Simulation summary

- monoclinic Sn₃Si₃C₄Ge₂ in Cm, No. 8, (001) plane strained biaxially by +0.8%: LDA density of states within about 0.4 eV of the Fermi energy 0.121 states/eV per atom
- rhombohedral Cd₃MnTe₄ in R3m, No. 160, antiferromagnetic order between adjacent (101̄0) planes: r2SCAN calculated bandgap energy 1.43 eV
- monoclinic RbCr₅S₈ in C2/m, No. 12, (001) in-plane biaxial strain of +1.5%, no out-of-plane cell relaxation: HSE06 calculated bandgap energy 1.65 eV
- cubic tetramanganese nitride in Pm3̄m, No. 221, +1.6% uniaxial strain parallel to [111]: PBEsol (remark: doubtful) cell volume per atom 10.1 A^3/atom [measured: unstrained Mn4N (Pm-3m): volume = 11.57 Å³/atom (diffraction)]
- RhCu3Al3 in R3m: PET-OMat-S (machine-learned potential) formation energy from the elements -0.26 eV per atom
- monoclinic CsH₃Cu₂S₂O₁₀ in C2/m, No. 12: r2SCAN cell volume per atom 12.5 A^3/atom
- Y5C in R-3m, +1.2% uniaxial strain along [1-100]: r2SCAN density of states within about 0.2 eV of the Fermi energy 1.149 states/eV per atom, energy difference ΔE with respect to the unstrained lattice 1.046 meV per atom, σ_uniaxial (tensile > 0) 0.969 GPa
- Bi3SbV4O16 in P2, +0.8% biaxial strain in the (100) plane: PET-OMat-S (machine-learned potential) cell volume per atom 13.9 A^3/atom